First-principles data

SnGe3 in P-4m2; LDA; density of states N(E) averaged over approximately EF ± 0.2 eV: 0.050 states/eV per atom
TaNbSb₂ in Imm2; PBE; volume: 21.3 Å3/atom
2H-WSe₂, under biaxial strain of +1% in the (0001) plane, other dimensions fixed; LDA (remark: without LO-TO splitting); highest phonon wavenumber at q = 0 (without LO–TO splitting): 307 cm^-1 [measured: unstrained WSe2 (P63/mmc): highest zone-centre phonon = 310 cm⁻¹ (resonant Raman scattering)]
La₂AgPbSb₄ in P4̄m2; LDA; volume: 27.2 Å3/atom
Ni3Au2Cd3 in Pmmm; PET-OMAD-S (machine-learned potential); lowest optical-branch frequency at the BZ center (negative for an imaginary mode): 60.96 cm^-1
Fe₂Co₃Pt₃ in P4mm; PBE; magnetization M: 1.48 Bohr magnetons per atom
V₂S₅ in Cmmm, Cmmm starting structure; PBE; formation enthalpy: -0.41 eV atom⁻¹
Sc₂InGaS₆ in R3; PBEsol; θD^el: 332.6 K
SnCdSe₂, two-dimensional structure, uniaxial Δa/a0 = +0.75%, with a the shortest lattice vector; HSE06@PBE (remark: doubtful); ionization potential (IP): 5.86 eV
CoTi in Pm3̄m; PBE; magnetization M: 0.42 Bohr magnetons per atom
HfTiNb₂N₄ in P2/m, (001) plane strained biaxially by -0.75%; PBEsol; volume: 10.4 Å3/atom
Fe₃AlSi in Pm3̄m; PET-OMat-S (machine-learned potential); volume: 14.4 Å3/atom
TiGeSi in C2/c, [001] axis strained uniaxially by +2%; WC; density of states N(E) averaged over approximately EF ± 0.2 eV: 0.389 states/eV per atom
B-Ta₂O₅, (010) plane strained biaxially by +1.5%; HSE06@PBE; calculated VBM–CBM gap: 4.83 eV [measured: unstrained Ta2O5 (phase not stated): band gap = 4.0 eV (approximate)]
GeSi₅ in C2/m, uniaxial ε_[001] = -1.5%, ε⊥ = 0; Tersoff (force field); E(ε) − E(0): 2.707 meV atom⁻¹; applied uniaxial stress (σ > 0 for tension): -2.854 GPa
AlGaN₂ in P6̄m2; PBE+D3(BJ); volumetric mass density: 3.429 g/cm^3; average nearest-neighbor distance: 1.824 Å; lattice parameter along the a axis: 3.160 Å; c-axis length: 6.987 Å; average distance from the Ga site to its 3 nearest neighbors: 1.824 Å